First-principles data

At the DFT-HSE06 level, Ag2ZnSiTe4 (I-4) shows a HSE06 lattice thermal conductivity in the a direction at 300 K from the phonon BTE of 1.41 W m⁻¹ K⁻¹, a bb component of the lattice thermal conductivity tensor at 300 K (BTE with HSE06 force constants) of 1.41 W m⁻¹ K⁻¹, a component of the lattice thermal conductivity tensor along c at 300 K (DFT-HSE06, BTE) of 1.39 W m⁻¹ K⁻¹, a Λ$_{50}$ at 300 K (phonon BTE, HSE06) of 76.0 nm, a directionally averaged lattice thermal conductivity κ$_L$ of the isotopically pure crystal at 300 K from the HSE06 phonon BTE of 1.42 W m⁻¹ K⁻¹ and a τ$_{4ph}$⁻¹/τ$_{tot}$⁻¹ for heat-carrying phonons at T = 300 K (HSE06, Boltzmann equation) of 20.9 %.
At the DFT-r2SCAN level, the Ca$_5$CuPb$_3$(10-12) surface (No. 193) shows a surface energy of 0.6 J/m².
Experiment gives SrMoO4 (I41/a) a linear thermal expansion coefficient of 11.5 10⁻⁶/K (powder, 298 to 1273 K, high-temperature X-ray diffraction). At the fully quasi-harmonic phonons in HSE06 (with r2SCAN's k-mesh correction) level, scheelite-type strontium molybdate (No. 88) shows a mean linear thermal expansivity at T = 300 K from fully quasi-harmonic HSE06 phonons of 15.4 ×10⁻⁶ K⁻¹.
According to AMSET (on r2SCAN's bands), rocksalt barium oxide has a photodiode electron mobility μ$_n$ of 28.6 cm²/(V s) and a hole mobility in the photodiode of 8.1 cm²/(V s).
According to DFT-r2SCAN, the Sc$_{12}$Ni$_6$In(211) surface (No. 204) has a surface energy of 1.5 J/m².
At the HSE06, on the structure from r2SCAN+U, of the electrons alone, at long wavelengths level, Ba$_3$Fe$_2$WO$_9$ (No. 186) shows a refractive index from the HSE06 hybrid functional of 2.168 and a HSE06-calculated refractive-index anisotropy Δn of 0.005.
At the DFT-r2SCAN level, Ga4SnSb2Te (I-42m) (temperature: 900, carriers: electrons, doping: 19) shows a calculated E$_g$ (with SOC) of 0.17 eV.
At the DFT-HSE06 level, chalcopyrite zinc silicon phosphide (temperature: 300) shows a component of the lattice thermal conductivity tensor along c at 300 K (DFT-HSE06, BTE) of 28.00 W m⁻¹ K⁻¹.
According to DFT-PBEsol, HfCrSi (No. 62) has a G-modulus of 102 GPa and a Young's modulus of 259 GPa.
Experimentally, LiCuO (I4/mmm) has a formation enthalpy of -391.9 kJ/mol (powder, 298 K, oxide melt drop solution calorimetry). According to DFT-r2SCAN, LiCuO (No. 139) has an enthalpy of formation of -1.3 eV per atom.
In experiments on GaP (F-43m), the thermal conductivity is 1.09 W/(cm K) (290 K, transient method). At the Boltzmann equation in the hybrid HSE06 level, wurtzite gallium phosphide (temperature: 300) shows an average lattice thermal conductivity at 300 K from the Boltzmann transport equation (HSE06) of 113.93 W m⁻¹ K⁻¹, a smallest eigenvalue of κ$_{lat}$ (HSE06, phonon BTE, T = 300 K) of 109.28 W m⁻¹ K⁻¹, a κ$_{ph}$ anisotropy ratio (max/min, 300 K, HSE06-BTE) of 1.06, an average fractional linewidth Γ/ω at T = 300 K from the HSE06 phonon BTE of 0.50 % and a ratio of coherences' conductivity κ$_C$ to total lattice thermal conductivity at 300 K (Boltzmann equation, HSE06) of 0.00 %.
According to Boltzmann equation in r2SCAN, with Te's mass set to 32.1, sulvanite Cu$_3$NbTe$_4$ (No. 215) (temperature: 300, mass of: Te, mass: 32.1) has a share of κ$_{lat}$ due to interband phonon tunnelling at 300 K (r2SCAN, Boltzmann equation, mass substitution on one element) of 0.65 %, a Γ$_{4ph}$/Γ$_{total}$ of heat-carrying phonons at 300 K (r2SCAN, BTE, mass of one element changed) of 14.0 %, a phonon MFP at 50% κ$_L$ accumulation at 300 K from the r2SCAN BTE with the atomic mass of one element modified of 148.3 nm, a κ$_L$ along a at 300 K (BTE, r2SCAN, one element's mass modified) of 9.45 W m⁻¹ K⁻¹, a r2SCAN lattice thermal conductivity κ$_{lat}$ in the b direction at 300 K from the Boltzmann transport equation with one element's mass altered of 9.45 W m⁻¹ K⁻¹ and a κ$_L$ along c at 300 K (r2SCAN BTE, mass of one atomic species changed) of 9.45 W m⁻¹ K⁻¹.
According to DFT-HSE06, Ga$_2$Si$_2$O$_7$ (No. 15) has a calculated direct band gap of 5.98 eV and a calculated E$_g$ (with SOC) of 5.98 eV.
Measurements on DyNbO4 (monoclinic fergusonite, C2/c) find a band gap of 4.9 eV (powder, 300 K, diffuse reflectance). According to DFT-HSE06, DyNbO$_4$ (dysprosium niobate) (No. 88) (remark: 4f levels left out) has a calculated direct band gap of 5.74 eV and a calculated E$_g$ (with SOC) of 5.58 eV.
At the r2SCAN+rVV10 level, Pb$_2$ZrS$_4$ (No. 55) shows a volume per atom of 25 A^3/atom.
According to MPB, on r2SCAN with the gap of HSE06, GaAl$_2$N$_3$ (No. 8) has a minimum pitch between two waveguides at 532 nm of 856 nm.